r2SCAN run on MgCr2SnO6 [R3] (remark: without LO-TO splitting) finished: highest zone-center phonon = 656 cm⁻¹
PET-MAD-S 1.6 (machine-learned potential) run on HfScMg [I4mm, #107] finished: lowest optical phonon at the zone centre (negative if imaginary) = 152.6 cm⁻¹
r2SCAN run on SrLa₂CSn [P4/mmm, #123] finished: calculated band gap = 0.0 eV
PBEsol run on Rh3Al [P63/mmc], on the lattice of Rh3In finished: density of states within about 0.2 eV of the Fermi level = 0.914 states/eV per atom
PBEsol run on NiPt₂Fe [P4/mmm, #123], ε_[001] = -1.5%, uniaxial finished: magnetic moment = 1.2 μB per atom
OFR2 run on Y3ZnGa3Ge2 [P-62m] (remark: doubtful: it includes the strain energy of another functional's geometry) finished: formation energy = -0.7 eV per atom
PBEsol run on rutile-type zirconium(IV) oxide, under an applied pressure of 2 GPa (remark: without LO-TO splitting) finished: highest zone-center phonon = 779 cm⁻¹; vs experiment: ZrO2 (monoclinic, P21/c) at ambient pressure: highest zone-centre phonon 753 cm⁻¹ (powder, Raman spectroscopy)
LAK run on PbLi₂Se₃ [Imm2, #44] finished: formation energy = -0.8 eV per atom
evGW0@r2SCAN run on TiAs₂O₆H₂ [P3̄, #147] finished: calculated smallest direct gap = 5.650 eV
PBEsol run on Zn₄MgS₄Se [Imm2, #44] finished: bulk modulus = 71 GPa
r2SCAN run on Bi₄Sc₇Zr [I4̄2m, #121] finished: calculated band gap = 0.0 eV
r2SCAN run on ordered Hg₀.₂Zn₀.₈Te [I4̄, #82] finished: elastic Debye temperature = 205.4 K
SevenNet-l3i5 (machine-learned potential) run on Zn₂NbSi [P4/mmm, #123] (remark: doubtful: it relaxed to a cell whose proportions differ from the given one's by over 8%; without LO-TO splitting) finished: highest zone-center phonon = 324 cm⁻¹
HSE06 run on InCsF₂Cl₂ [P4/mmm, #123] finished: onset of strong absorption (10 per μm) = 6.530 eV, reflectance at 589 nm = 5.242 %, refractive index at 589 nm = 1.594, extinction coefficient at 589 nm = 0.000, refractive index at 193 nm = 1.835, extinction coefficient at 193 nm = 0.141
LDA run on PbSn₂Si [I4̄2d, #122] finished: elastic constant C33 = 79.56 GPa, elastic constant C44 = 38.77 GPa, highest zone-centre vibration of the computed cell = 335.4 cm⁻¹, Poisson's ratio (Hill average) = 0.247, longitudinal speed of sound in a polycrystal = 3.740 km/s, transverse speed of sound in a polycrystal = 2.168 km/s
r2SCAN+D3(BJ) run on c-boron nitride, ε_[001] = +1%, uniaxial finished: static dielectric constant = 7; vs experiment: unstrained BN (cubic, F-43m): static permittivity 7.1 (300 K, IR reflectivity)
PBEsol run on Zn₅HgCdSe₇ [R3m, #160] finished: calculated band gap = 0.3 eV
PBEsol run on CaSnAs2O8 [C2/m] finished: elastic Debye temperature = 409.6 K
r2SCAN run on ZnPt₃V₂ [P4/mmm, #123], +1.5% strain along [001], no Poisson relaxation finished: mean distance to the nearest neighbour = 2.693 Å, shortest distance from Pt to its first shell of neighbours = 2.676 Å, longest distance from Pt to its first shell of neighbours = 2.745 Å
PBEsol run on Pd2CuSn4 [R-3m], at 2 GPa finished: density of states within about 0.2 eV of the Fermi level = 0.356 states/eV per atom
LDA run on TiMo2Si2C5 [P3m1] finished: volume = 11 Å³ per atom
HSE06 run on CuFeHf₂ [Fm3̄m, #225] finished: bulk modulus = 122 GPa
HISS+SOC run on Ru₃W [Pmmn, #59] finished: density of states within about 0.2 eV of the Fermi level = 0.718 states/eV per atom
r2SCAN+D4 run on CdNa₂I₄ [Cmmm, #65] (remark: without LO-TO splitting) finished: highest zone-center phonon = 173 cm⁻¹